Simulation summary

Within PBE+D3(BJ), a neutral silicon-site vacancy (V(Si)) in 2H-SiC [P6_3mc, hexagonal] (supercell of 36 atoms, under silicon-rich conditions) (remark: doubtful: it includes the strain energy of another functional's geometry) is found to have a formation energy of 7.78 eV.

Within LAK, zinc-blende TiC (110) (t_film = 14.9 Å) is found to have an ionization potential of 3.76 eV.

A substitutional hafnium impurity at the zirconium site (Hf(Zr)) in ZrCoNiSi2 [I-4m2, tetragonal] (1-in-5 replacement) was studied in PET-OMat-S (machine-learned potential), where its substitution energy equals 0.28 eV.

Within DFT-LDA, a neutral oxygen-site vacancy (V(O)) (site 1 of 6) in ordered Hf0.25Zr0.75O2 [Pmm2, orthorhombic] (24-atom simulation cell) is found to have a theoretical widest gap near the Fermi level of 2.656 eV and a theoretical gap between filled and empty levels of 0.930 eV.

Within DFT (PBE), Hf substituting for Ta in TaNbN2 [Imm2] (1 in 9) (remark: doubtful) is found to have a net spin moment of the cell of 0.396 μB and a largest spin moment on one atom of 0.025 μB.

Within r2SCAN+rVV10, Ge substituting for In in a sheet of BiInS3 (1 in 7) is found to have a net spin moment of the cell of 1 μB and a largest spin moment on one atom of 0.189 μB.

SnO [Pmn2_1, orthorhombic] was studied in HSE06@PBE, where its theoretical band gap equals 2.00 eV. In the lab, SnO (P4/nmm) shows a band gap of 0.7 eV.

Within LAK, a neutral gallium-site vacancy (V(Ga)) (4-fold site) in GaAlNAs [P3m1, trigonal] (32-atom supercell, elemental reference states) (remark: doubtful: it includes the strain energy of another functional's geometry) is found to have a formation energy of 0.89 eV.

Within revTPSS, N substituting for C in Si2CGe [P63mc] (1 in 8) (remark: doubtful: it includes the strain energy of another functional's geometry) is found to have a substitution energy of 0.15 eV.

orthorhombic ZnSiN2 (100) [Pna2_1, orthorhombic] (t_film = 5.2 Å) was studied in HSE06@PBE, where its ionization potential equals 6.53 eV.

Within BLYP, a neutral sulfur self-interstitial (S(i)) in ordered MgS0.5Se0.5 [P-4m2, tetragonal] (32-atom simulation cell) is found to have a theoretical widest gap near the Fermi level of 2.675 eV and a theoretical gap between filled and empty levels of 2.675 eV.

3C-GaP was studied in WC, where its volume equals 20.6 Å³ per atom. When it is measured, the volume is 20.24 Å³/atom (diffraction).

Within PET-MAD-S 1.6 (machine-learned potential), ordered PbS0.5Se0.25Te0.25 [Cm, monoclinic] is found to have a bulk modulus of 47 GPa.

Within PET-OMat-S (machine-learned potential), the (11-20) surface of GaBAs2 [R3m] (7.5 Å film) is found to have a surface energy of 0.43 J/m².

Within DFT-LDA, Mn3Sn (0001) [P6_3/mmc, hexagonal] (t_film = 4.2 Å) (remark: doubtful: it includes the strain energy of another functional's geometry) is found to have a surface energy of 1.85 J/m².

Within DFT (PBE), Ga6P5As [Cm, monoclinic] is found to have a lattice constant a of 13.16 Å, a lattice constant b of 3.915 Å and a lattice constant c of 11.13 Å.